Calculated properties

Calculations on LaNb8O14 (Pbam) with r2SCAN yield a volume of 12.3 Å³ per atom.
Calculations on PdAuO$_{2}$ (C2/m) (non-spin-polarized) with r2SCAN yield a volume of 13.6 Å³ per atom.
Calculations on YNiGe$_{2}$ (Cmcm) with r2SCAN yield a volume of 17.6 Å³ per atom.
Calculations on Mg$_{2}$SnO$_{4}$ (magnesium orthostannate) (Cmc2$_{1}$) with r2SCAN0 yield a volume of 10.4 Å³ per atom.
With r2SCAN, we obtain for Ta$_{2}$CN (P4/mmm) a volume of 10.9 Å³ per atom.
Calculations on Li$_{4}$SrP$_{2}$ (R$\bar{3}$m) with r2SCAN yield a volume of 17.8 Å³ per atom.
Calculations on pyrochlore dysprosium stannate with r2SCAN0 yield a volume of 12.5 Å³ per atom.
Experiment gives ZnAl2O4 (Fd-3m) a volume of 9.46 Å³/atom (diffraction). With r2SCAN0, we obtain for gahnite (zinc aluminate) a volume of 9.2 Å³ per atom.
Calculations on CsIn5S8 (C2/m) with r2SCAN+rVV10 yield a volume of 23.9 Å³ per atom.
Calculations on Ca$_{3}$ZnSi$_{2}$ (Pnma) with r2SCAN yield a volume of 24.9 Å³ per atom.
Calculations on LaIr2As2 (P4/nmm) with rev-vdW-DF2 yield a volume of 18.7 Å³ per atom.
Calculations on YNbSi (P4/nmm) with r2SCAN yield a volume of 20.9 Å³ per atom.
Calculations on CaZrMn$_{4}$Si$_{4}$ (P4/mmm) with r2SCAN yield a volume of 15.3 Å³ per atom.
Calculations on Al$_{2}$BiSb (I$\bar{4}$2d) with r2SCAN+rVV10 yield a volume of 30.5 Å³ per atom.
In experiments on In6Se7 (P21), the volume is 25.55 Å³/atom (diffraction). Calculations on In$_{6}$Se$_{7}$ (P2$_{1}$/m) with HSE06 yield a volume of 26.4 Å³ per atom.
Calculations on Li5InS4 (Pmmn) with r2SCAN+rVV10 yield a volume of 19.0 Å³ per atom.
In experiments on ScAl3C3 (P63/mmc), the volume is 11.68 Å³/atom (diffraction). With HSE06, we obtain for ScAl$_{3}$C$_{3}$ (P6$_{3}$/mmc) a volume of 11.5 Å³ per atom.
With r2SCANh, we obtain for Li$_{3}$SbSe$_{4}$ (Pmn2$_{1}$) a volume of 25.4 Å³ per atom.
Calculations on HgCd3S4 (P-43m) with r2SCAN+rVV10 yield a volume of 25.1 Å³ per atom.
With r2SCAN, we obtain for PrSbTe (P4/nmm) a volume of 30.7 Å³ per atom.
Calculations on Cd$_{2}$ZnSe$_{2}$S (Cmc2$_{1}$) with HSE06 yield a volume of 25.7 Å³ per atom.
With r2SCAN, we obtain for Na$_{2}$Zn$_{3}$Al (R$\bar{3}$m) a volume of 18.6 Å³ per atom.
When WC (P-6m2) is measured, the volume is 10.32 Å³/atom (diffraction). Calculations on hexagonal tungsten monocarbide (P$\bar{6}$m2) with r2SCAN yield a volume of 10.4 Å³ per atom.
As measured, YbAuIn (P-62m) has a volume of 23.02 Å³/atom (diffraction). Calculations on YbAuIn (P$\bar{6}$2m) with r2SCAN yield a volume of 23.0 Å³ per atom.